DFT results

We ran r2SCAN+D3(BJ) on Ga4Te2SeS in R3m and found that its average volume per atom is 26.6 Å^3/atom.

We ran r2SCAN+rVV10 on Ca2BaI6 in P-31m (at 1 GPa) and found that its theoretical Eg is 3.70 eV.

We ran HSE06 on LiAlSe2 in I-42d and found that its theoretical Eg is 4.00 eV. Experimentally, LiAlSe2 (Pna21) has a band gap of 3.6 eV (powder, optical band gap).

When Ni7Ga3 in C2/m is calculated with HSE06, the electronic DOS in a window of about ±0.2 eV centered on the Fermi energy is 0.288 states/eV per atom.

We ran PBEsol on HgScAu in P-62m and found that its electronic DOS in a window of about ±0.2 eV centered on the Fermi energy is 0.655 states/eV per atom.

When WMo2Ni in P4/mmm is calculated with LDA (remark: doubtful: it includes the strain energy of another functional's geometry), the ΔEf is 0.11 eV atom⁻¹.

When PbTiO3 in Amm2 is calculated with MGGAC, the theoretical Eg is 2.14 eV.

We ran PBEsol on Zn2TiO4 in P4_122 and found that its ΔEf is -2.19 eV atom⁻¹. Experiment gives it a formation enthalpy of -1649.8 kJ/mol, or -2.4427 eV/atom (tetragonal, 298 K).

We ran PET-OMat-S (machine-learned potential) on Hf5Ge3 in P6_3/mcm (at p = 8 GPa) and found that its average volume per atom is 18.1 Å^3/atom.

When FeCoPt in P6_3/mmc is calculated with MACE-MPA-0 (machine-learned potential), the average volume per atom is 13.1 Å^3/atom.

We ran r2SCAN+rVV10 on Li2ThBi2 in P-3m1 (at 2 GPa) and found that its CBM effective mass is 0.38 m_e.

When Co15AgSn4 in P4/mmm is calculated with PET-OMat-S (machine-learned potential), the softest optical mode frequency at q = 0 (negative if unstable) is 46.02 cm^-1.

We ran r2SCAN on ScHf2NbO8 in I-4m2 and found that its average volume per atom is 12.8 Å^3/atom.

When RbCrI3 in C2/m is calculated with MS-B86bl, the maximum spin magnetic moment on a single atom is 3.816 μ_B.

When Pb3Ni2O5 in Cmmm is calculated with r2SCAN+rVV10, the average volume per atom is 14.2 Å^3/atom.

When FeAl in Pm-3m (under biaxial strain of +0.8% in the (111) plane) is calculated with rev-vdW-DF2, the electronic DOS in a window of about ±0.2 eV centered on the Fermi energy is 1.155 states/eV per atom, the avg. Fermi velocity vF is 3.054 10⁵ m/s, the spin polarization P close to the Fermi level is -71.00 %, the maximum spin magnetic moment on a single atom is 0.667 μ_B, the energy relative to the unstrained structure is 1.908 meV per atom and the half-trace of the in-plane stress tensor (compression negative) is 3.237 GPa. Experiment gives unstrained FeAl (Pm-3m) an ordered moment of 0 μB (for Fe).

We ran r2SCAN+rVV10 on C4H6Se4 in P2_1/c and found that its electronic DOS in a window of about ±0.4 eV centered on the Fermi energy is 0.129 states/eV per atom.

We ran r2SCAN+rVV10 on HgZn3S2Se2 in Pmm2 (remark: doubtful: it includes the strain energy of another functional's geometry) and found that its ΔEf is -0.72 eV atom⁻¹.

When Mo3Rh in Pm-3n is calculated with PBEsol, the electronic DOS in a window of about ±0.2 eV centered on the Fermi energy is 1.263 states/eV per atom.

We ran LAK on LiLuNiSi in F-43m and found that its ΔEf is -0.50 eV atom⁻¹.

When InB3N3P in Amm2 (at p = 4 GPa) is calculated with HSE06, the electronic DOS in a window of about ±0.2 eV centered on the Fermi energy is 0.235 states/eV per atom.

We ran vdW-DF-C09 on Sc5Rh4Cu in P4/mmm and found that its electronic DOS in a window of about ±0.2 eV centered on the Fermi energy is 0.440 states/eV per atom.

When HBr phase III in Cmc2_1 (+2.4% biaxial strain parallel to (001), zero out-of-plane strain) is calculated with LDA, the theoretical Eg is 4.28 eV.

When Li2CdGeS4 in I-42m is calculated with HSE06, the CBM effective mass is 0.26 m_e.